Simulation summary

crystal	space group	case	method	remark	result	experiment
hexagonal niobium carbide	P-6m2, no. 187	under uniaxial strain of +1.6% in the [0001] direction	r²SCAN	-	volume 12 Å³ per atom	unstrained NbC (Fm-3m): volume 11.16 Å³/atom (diffraction)
trigonal PtGe4	P3121, no. 152	-	SevenNet-0 (machine-learned potential)	without LO-TO splitting	highest Γ-point phonon frequency 194 1/cm	-
tetragonal GdPd2Si2	I4/mmm, no. 139	under uniaxial strain of -3% in the [001] direction	optPBE-vdW	-	density of states N(E) averaged over approximately E_F ± 0.2 eV 0.527 states/eV per atom; electron spin polarization in an energy window around E_F -17.46 %; largest atomic spin magnetic moment 6.772 μ_B; strain energy E_s 4.982 meV/atom; uniaxial stress (tension positive) -3.059 GPa	-
Cr3Co	Pm-3n	-1.6% uniaxial strain along [001]	MEAM (force field)	-	volume 12 Å³ per atom	-
Lu2C2N4O	C2/c	-	HLE16	-	calculated min. direct gap 4.542 eV	-
trigonal NaLiNb2S4	P-3m1, no. 164	-	PBEsol	-	directionally averaged hole effective mass (harmonic mean) 0.603 m_e; shear modulus (VRH average) 57.47 GPa; modulus of elasticity (Hill average) 140.9 GPa; elastic constant C11 188.2 GPa; elastic constant C12 52.64 GPa	-
tetragonal V4CrCo3	P4/mmm, no. 123	-	PBEsol	-	volume 12 Å³ per atom	-
tetragonal YbScRh2Te2	P-4m2, no. 115	-	HSE06	4f levels left out	calculated band gap E_g 0.0 eV	-
SbPTe	P4/nmm	-	r2SCAN+D3(BJ)	doubtful	density of states N(E) averaged over approximately E_F ± 0.2 eV 0.533 states/eV per atom	-
monoclinic Cd2Mg8Se3STe6	Pm, no. 6	-	PBEsol	-	heat of formation -0.9 eV/atom	-
monoclinic gold(III) chloride	P21/c, no. 14	-	r2SCAN+D3(BJ)	-	calculated min. direct gap 1.501 eV	-
orthorhombic Ca3LaS4	Cmmm, no. 65	-	r2SCAN-L	doubtful: it includes the strain energy of another functional's geometry	heat of formation -2.3 eV/atom	-
orthorhombic MnCo4Ga3	Pmmm, no. 47	+2.4% (100) biaxial strain, out-of-plane dimension fixed	PET-OMat-S (machine-learned potential)	-	strain energy E_s 14.79 meV/atom; mean in-plane normal stress in the tension-positive convention 7.728 GPa	-
tetragonal KTlCl4	I41/a, no. 88	(100) plane strained biaxially by +1.5%	HSE06	-	calculated band gap E_g 3.8 eV	-
trigonal Ti2W2Cu3	P3m1, no. 156	-	mBEEF	-	density of states N(E) averaged over approximately E_F ± 0.2 eV 0.791 states/eV per atom	-
Fe5Co3NiPd	Cm	-	v2-sregTM	-	density of states N(E) averaged over approximately E_F ± 0.2 eV 0.702 states/eV per atom; electron spin polarization in an energy window around E_F -61.61 %; largest atomic spin magnetic moment 2.856 μ_B	-
Be4CdTe5	I-4m2	-	MGGAC	-	threshold energy for strong absorption (10 per micrometer) 3.944 eV; power reflection coefficient at 589 nm 19.97 %; n(589 nm) 2.616; optical extinction coefficient at a wavelength of 589 nm 0.000; n(193 nm) 2.335; optical extinction coefficient at a wavelength of 193 nm 3.044	-
monoclinic Cd5Zn3S7Te	Cm, no. 8	-	CAM-B3LYP	-	calculated min. direct gap 4.624 eV	-
monoclinic Sn2Cr3Se8	C2/m, no. 12	-	r²SCAN	-	magnetic moment per atom 0.6 μB per atom	-
tetragonal KCdCl2Br	P4/mmm, no. 123	-	PET-OMAD-S+D3(BJ) (machine-learned potential)	-	bulk modulus B_0 35 GPa	-
orthorhombic MnFe8Pd2Ni	Pmm2, no. 25	-	HSE12	-	calculated band gap E_g 0.0 eV	-
tetragonal MnCo5Sb	P4/mmm, no. 123	-	HSE06	-	density of states N(E) averaged over approximately E_F ± 0.2 eV 0.299 states/eV per atom; electron spin polarization in an energy window around E_F -6.12 %; largest atomic spin magnetic moment 3.689 μ_B	-
tetragonal Nb8Rh	I4/mmm, no. 139	-	HSE06	-	density of states N(E) averaged over approximately E_F ± 0.2 eV 0.711 states/eV per atom	-
orthorhombic ordered Cd0.2Zn0.8O	Immm, no. 71	under uniaxial strain of +4.5% in the [010] direction	MN12-L	-	calculated band gap E_g 0.4 eV	-
monoclinic Cr5NiTe8	P2/m, no. 10	(001) plane strained biaxially by -1.5%	r²SCAN	-	density of states N(E) averaged over approximately E_F ± 0.4 eV 0.387 states/eV per atom; electron spin polarization in an energy window around E_F 14.82 %; largest atomic spin magnetic moment 3.472 μ_B	-
ZrPtS4	P2/m	+0.5% uniaxial strain along [001]	LDA	-	calculated band gap E_g 0.6 eV	-
orthorhombic PdSn4	Ccce, no. 68	-	MS-PBEl	-	heat of formation -0.3 eV/atom	formation enthalpy -135 kJ/mol
tetragonal MgMnSi	P4/nmm, no. 129	under uniaxial strain of -1.2% in the [001] direction	LDA	-	magnetic moment per atom 0.6 μB per atom	-
trigonal LaIrSbO6	P312, no. 149	-	r²SCAN	-	crystallographic density D_x 7.244 g/cm3; mean nearest-neighbour distance 2.055 Å; a 5.304 Å; c lattice constant 5.164 Å; avg. NN distance at the Ir site (6 neighbors) 2.016 Å	-
Sc2ZnSb4	P-4m2	-1.6% biaxial strain in the (001) plane	r²SCAN	-	mean in-plane normal stress in the tension-positive convention -2.186 GPa	-
monoclinic CoRuAs2	P21/m, no. 11	-	r²SCAN	-	crystallographic density D_x 8.988 g/cm3; mean nearest-neighbour distance 2.361 Å; a 5.374 Å; unit-cell parameter b 3.518 Å; c lattice constant 6.056 Å; β (conventional cell) 90.04 degrees	-
tetragonal ordered Ga0.2Al0.8N	I4/m, no. 87	-	PBEsol	-	elastic constant C13 172.7 GPa; elastic constant C33 429.8 GPa; elastic constant C44 287.9 GPa; polycrystalline Poisson's ratio ν (Hill average) 0.183; polycrystalline P-wave velocity 10.51 km/s; isotropic aggregate V_S 6.548 km/s	-